formula	symmetry	case	theory	remark	result	measured
fcc Ca	-	+3% uniaxial strain along [111]	OFR2	-	volume 42.2 Å³ per atom	unstrained Ca (Fm-3m): volume 43.34 Å³/atom (diffraction)
trigonal BaSi2	P-3m1	-	DFT (r2SCAN)	-	volume 25.5 Å³ per atom	volume 25.20 Å³/atom (diffraction)
B$_3$As$_2$Sb	P3m1, trigonal	-	hybrid DFT (HSE06)	-	calculated smallest direct gap 2.334 eV	-
AlGa$_4$InSb$_6$	P3m1, trigonal	-4.5% uniaxial strain along [11-20], other dimensions held	DFT (r2SCAN)	-	lowest optical phonon at the zone centre (negative if imaginary) 26.84 cm⁻¹	-
InPd$_6$Zr	P4/mmm, tetragonal	-	DFT-PBEsol	-	lowest optical phonon at the zone centre (negative if imaginary) 102.0 cm⁻¹; resistivity from phonons at 300 K (in the basal plane) 10.54 μΩ cm; resistivity from phonons at 300 K (along c) 17.86 μΩ cm; electron-phonon coupling constant λ 0.164; electrons' mean free path at 300 K 26.56 nm	-
Ta3VC4	Pm-3m	-	DFT (r2SCAN)	-	formation energy -0.67 eV per atom	-
B5N4As	Imm2	-	GFN1-xTB (tight binding)	-	calculated smallest direct gap 2.166 eV	-
KScZr2O6	Imm2	-	r²SCAN-L	-	volume 13.0 Å³ per atom	-
WCsBr$_6$	R$\bar{3}$m, rhombohedral	-	DFT (LDA)	-	density of states within about 0.2 eV of the Fermi level 1.010 states/eV per atom	-
TaCs2OBrF4	#107	-	DFT-PBEsol	-	hole mass (harmonic mean over directions) 1.689 m_e	-
SnIn$_2$S	I$\bar{4}$2d, tetragonal	-	PET-OMAD-S (machine-learned potential)	-	shear modulus (Hill average) 14.22 GPa; Young's modulus (Hill average) 38.38 GPa; elastic constant C11 52.81 GPa; elastic constant C12 37.95 GPa; elastic constant C13 36.26 GPa; elastic constant C33 55.58 GPa	-
AlInAu$_2$Se$_4$	I$\bar{4}$, tetragonal	-	DFT (r2SCAN)	-	volume 25.9 Å³ per atom	-
MnP-type ZrTe	Pnma	-	SevenNet-l3i5 (machine-learned potential)	-	formation energy -0.88 eV per atom	-
RuFeBaO$_6$	P312, trigonal	-	WC	doubtful	net magnetic moment 0.01 μB per atom	-
KIF$_6$	R$\bar{3}$, rhombohedral	-	r²SCAN+D4	-	volume 15.3 Å³ per atom	-
In2AlP2Sb	P3m1	-	DFT (LDA)	doubtful: it includes the strain energy of another functional's geometry	formation energy -0.17 eV per atom	-